DFT (LDA) predicts that MgSc4CdAl2 (R-3m) has a unit cell dimension a of 4.790 Å and a length of lattice vector c of 23.50 Å.
DFT (r2SCAN) predicts that NbMo₅ (P2/m, #10) has a volume of 16.0 Å3/atom.
DFT-PBEsol gives a thin (0001)-oriented layer of Cu (ca. 14 Å thick, outermost copper exchanged for cobalt) a N(E) within ~0.2 eV of EF of 0.738 states/eV per atom, a degree of spin polarisation around EF of -56.84 % and a maximum spin magnetic moment on a single atom of 1.833 μB.
PBE+D3(BJ) predicts that skippenite (Bi₂Se₂Te) (R-3m, #166) has a volume of 29.9 Å3/atom. As measured, it has a volume of 29.43 Å³/atom (diffraction).
DFT (r2SCAN) predicts that the (110) surface plane of Fe₃MnPtNi (P4mm, #99) (slab thickness = 5.4 Å) (remark: doubtful: it includes the strain energy of another functional's geometry) has a γ_surf of 1.85 J/m2.
DFT-PBEsol predicts that Na3LiF4 (Pm-3m) has a relative permittivity εr (electronic contribution, averaged over directions) of 1.931, a direction-averaged n(0) of 1.390 and a birefringence n∥ − n⊥ relative to the optic axis of 0.000.
DFT (r2SCAN) predicts that an O-for-F substitution in matlockite-type SrFCl (25% O doping) has a total magnetization of the cell of 1 μB and a maximum spin magnetic moment on a single atom of 0.693 μB.
DFT-PBE gives the (010) surface plane of double perovskite MgLa₂TiO₆ (slab thickness = 5.7 Å) an electron affinity χ of 1.89 eV.
DFT-PBE gives RhSn (P213) (remark: doubtful) a N(E) within ~0.2 eV of EF of 0.243 states/eV per atom.
DFT-PBE predicts that the (110) surface of ZrGeTe4 (Cmc21) (11.5 Å film) has a calculated direct gap Eg,dir of 0.601 eV.
HSE06@PBE predicts that the (11-20) surface plane of KLuS₂ (R-3m, #166) (slab thickness = 8.0 Å) has an ionization energy of 5.43 eV.
DFT-PBE gives a neutral Pd-site vacancy (next to 9 Pd and 3 Pt) in PtPd₂ (P-3m1, #164) (supercell of 24 atoms, under palladium-rich conditions) a formation enthalpy of 1.02 eV.
r²SCAN+SOC gives the (10-10) surface plane of Zr₃C₂N (P6₃22, #182) (slab thickness = 9.7 Å) an E_vac − EF of 3.35 eV.
DFT-PBEsol predicts that the (010) surface of Zr3TiN2 (Amm2) (3.8 Å film) has an E_vac − EF of 3.56 eV.
WC predicts that the (11-20) surface of GaInAsBi (R3m) (8.9 Å film) (remark: doubtful: it includes the strain energy of another functional's geometry) has a γ_surf of 0.44 J/m2.
PET-OMAD-S (machine-learned potential) gives PdAu (P4/nmm, #129) a formation energy from the elements of -0.05 eV atom⁻¹.
rSCAN predicts that an isolated sheet of 1T-Nb₂CS₂ (P-3m1, #164) (thickness of 3 layers) has an E_vac − EF of 5.86 eV.
DFT-PBE predicts that a Ta-for-Zr substitution (site 1 of 2) in Zr₄MoC₅ (R-3m, #166) (1 in every 12 substituted) has a unit cell dimension a of 3.271 Å, a length of lattice vector c of 39.98 Å, a mean dopant–neighbour distance over the 6 closest atoms of 2.262 Å and a per-atom volume change ΔV/V0 of -0.806 %.
DFT-PBE predicts that Ta2MoN3 (R32) has a volume of 10.7 Å3/atom.
DFT-PBE gives Ca₁₂N₄AsP₃ (Pm, #6) a volume of 21.3 Å3/atom.
DFT-PBE gives the (11-20) surface plane of GaAlO₃ (R-3, #148) (slab thickness = 7.4 Å) an ionization energy of 7.02 eV.
PET-OMat-S (machine-learned potential) gives MgSn2Zn3S3Se3 (P31m) a highest Gamma-point phonon wavenumber of the calculated cell of 308.3 cm⁻¹.
PET-MAD-S 1.6 (machine-learned potential) predicts that neutral H at an interstitial site in ordered W₀.₅Mo₀.₅SeTe (P3m1, #156) (24-atom supercell, referenced to the pure elements) (remark: doubtful: it includes the strain energy of another functional's geometry) has a formation enthalpy of 0.46 eV.
DFT (r2SCAN) predicts that ordered ZrSn₀.₅Ge₀.₅O₄ (I-42m, #121) has a direction-averaged hole mass mh (harmonic mean) of 2.072 m_0, a GH of 74.96 GPa, a polycrystalline Young's modulus (Hill) of 201.6 GPa, an elastic modulus C11 of 397.8 GPa, an elastic modulus C12 of 168.0 GPa and an elastic modulus C13 of 127.9 GPa.
DFT-PBEsol predicts that monoclinic ZnWO₄ has a unit cell dimension a of 4.671 Å, a unit cell dimension b of 5.717 Å, a length of lattice vector c of 4.927 Å, a ρ of 7.905 g/cc, an avg. NN distance rNN of 1.881 Å and a β (conventional cell) of 90.61 degrees. Measurements on it find a = 4.68, b = 5.712, c = 4.933 Å (wolframite, powder x-ray diffraction, on the paper's own axes) and a density of 7.8 g/cm³ (experimental density).
DFT-PBEsol gives ordered LiSbSe₀.₅S₁.₅ (P1, #1) a formation energy from the elements of -0.70 eV atom⁻¹.
DFT-PBE predicts that Au₅InSn₆ (C2/m, #12) has a formation energy from the elements of -0.10 eV atom⁻¹.
DFT-PBEsol predicts that Au substituting for Pd in PtPdSi (I-4m2) (1 in 8) has a unit cell dimension a of 4.061 Å, a length of lattice vector c of 5.572 Å, a mean dopant–neighbour distance over the 4 closest atoms of 2.511 Å and a per-atom volume change ΔV/V0 of 1.024 %.
r²SCAN+D3(BJ) gives an isolated sheet of Hf₃SSe₃Te₂ (Cm, #8) (thickness of 2 layers) an avg. NN distance rNN of 2.665 Å, an out-of-plane distance between the outermost atoms of 9.786 Å and an average layer spacing d_avg of 6.443 Å.
DFT (r2SCAN) predicts that a neutral Ni-on-Hf antisite in HfNi₄As₂ (P4₂/mnm, #136) (cell size N_atoms = 28) has a N(E) within ~0.4 eV of EF of 0.676 states/eV per atom.
DFT (LDA) gives MnP-type IrSi (Pnma) a volume of 13.9 Å3/atom. Experimentally, IrSi (Pnma) has a volume of 13.99 Å³/atom (diffraction).
hybrid DFT (HSE06) gives an isolated sheet of ordered GaTe₀.₅Se₀.₅ (P-3m1, #164) (1-layer slab) a calculated bandgap of 2.06 eV. When GaTe0.5Se0.5 (alloy, monoclinic, C2/m) is measured, the band gap is 1.8 eV (nanostructure, photoluminescence).